Calculated properties

crystal, space group, case, theory, remark, ionization potential [eV], experiment
Li₄Cl₃Br(112̄0) surface, R3̄m, thickness t = 3.7 Å, DFT-PBEsol, -, 6.55, -
wurtzite gallium monophosphide(112̄0) surface, -, thickness t = 7.7 Å, RPBE+D3, -, 5.50, GaP (F-43m): ionisation energy 6 eV (approximate)
Ga₂TeSe, R3m, "nanosheet, 1 layer thick", PBE+D3(BJ), doubtful, 5.05, -
scandium aluminum nitride Sc₃Al₂N₅, C2/m, "(100) face, thickness t = 13.2 Å", DFT-r2SCAN, -, 4.10, -
3C-carborundum(110) surface, -, "hydrogen-terminated film, 9.2 Å thick", rVV10, -, 5.27, -
AlTaO4, C2/c, "(010) surface, 5.0 Å film", HSE06@PBE, -, 7.99, -
Ga2NAs, R3m, "(11-20) surface, 7.3 Å film", DFT-PBE, -, 4.91, -
zinc-blende GaSb, F-43m, "(110) surface, 13.2 Å film", DFT-PBE, -, 4.48, "ionisation energy 4.76 eV (single crystal, (110) face, photoelectric threshold)"
3R-moly disulfide, R3m, "nanosheet, 2-layer slab", HSE06@PBE, doubtful, 5.53, "MoS2 (2H monolayer, P63/mmc): ionisation energy 6.02 eV (monolayer, UPS)"
GeBiSbTe4, C2/m, "sheet, 1 layer", optB86b-vdW, -, 5.18, -
PbZnSeTe, R3m, "sheet, 1 layer", DFT (LDA), doubtful, 5.77, -
PbSnSTe, R3m, "(11-20) surface, 4.3 Å film", DFT-PBEsol, -, 4.69, -